At the HSE06@PBE level, a (11-20) slab of wurtzite SiGe (H-terminated 7.8 Å slab) shows a computed band gap of 2.30 eV. When Si0.5Ge0.5 (alloy, amorphous) is measured, the optical gap is 1.45 eV (film, hydrogenated a-Si,Ge:H, about 50 at.% Ge, glow discharge, Tauc plot).
At the HSE06 level, CsHgBr3 (space group Pm-3m) shows a computed band gap of 0.00 eV. As measured, CsHgBr3 (trigonal noncentrosymmetric, P32) has a band gap of 3.0 eV (powder, UV-vis diffuse reflectance).
At the LDA level, AlInO3 (space group R3c) shows a computed band gap of 2.41 eV.
According to PET-OMat-S (machine-learned potential), Sn12Si7Ge (space group Pm) has a volume of 29.8 Å³/atom.
At the r2SCAN level, dhcp aluminum (space group P6$_{3}$/mmc) shows a density of states within about 0.2 eV of the Fermi level of 0.365 states/eV per atom and a mean Fermi velocity of 13.59 10⁵ m/s.
At the PBE level, the (110) surface of TiSnTe4 (space group Imma) (8.5 Å film) shows a density of states within about 0.2 eV of the Fermi level of 0.386 states/eV per atom.
According to PBEsol, a (11-20) slab of Zn$_{3}$Hg$_{2}$S$_{5}$ (space group R3m) (5.9 Å thick film) has a mean distance to the nearest neighbour of 2.328 Å, a distance between the film's outermost nuclei of 4.577 Å and a shortest distance between two atoms of 2.237 Å.
According to PBE, chromium disilicide (CrSi$_{2}$) (space group P6$_{4}$22) has a computed widest gap near the Fermi level of 0.349 eV and a computed gap between filled and empty levels of 0.349 eV. In experiments on CrSi2 (P6422), the band gap is 0.35 eV (C40, thermal gap, resistivity and Hall effect).
According to PBE, Sn substituting for Ga in Ru3Ga (space group P63/mmc) (1 in 6) has a lattice constant a of 5.484 Å, a lattice constant c of 4.387 Å, a mean distance from the doped site to its 12 nearest neighbours of 2.773 Å and a change in volume per atom of 1.796 %.
At the PBEsol level, CoRh (space group P-6m2) shows a mean Fermi velocity of 3.639 10⁵ m/s, a spin polarisation near the Fermi level of -15.72 % and a largest spin moment on one atom of 1.973 μB.
According to LDA+U, a nanosheet of chromium(III) oxychloride (CrOCl) (space group Pmmn) (layer count 2) has a net magnetic moment of 1.00 μB/atom.
At the rev-vdW-DF2 level, a neutral Br vacancy (site 1 of 2) in PbBr2 (space group P63mc) (24-atom cell, Br-rich) shows a formation energy of 2.94 eV.
According to PBEsol, the neutral O vacancy (V$_{O}$) in Rh$_{2}$MnO$_{4}$ (space group Fd-3m) (28-site supercell, all Δμ = 0 relative to the elemental phases) (remark: doubtful) has a formation energy of 3.00 eV.
At the PBEsol level, a (10-10) slab of Al$_{2}$Ru$_{6}$Nb$_{3}$Ti (space group P-3m1) (7.5 Å thick film) shows a surface energy of 2.95 J/m2.
At the MACE-MPA-0 (machine-learned potential) level, Re$_{4}$Y$_{2}$Si$_{2}$BC (space group C2/m) shows an elastic Debye temperature of 327.3 K.
At the PBE level, In substituting for Ga in GaFeO3 (space group R32) (1 in 8) (remark: not the ground state) shows a net spin moment of the cell of 40 μB and a largest spin moment on one atom of 4.033 μB.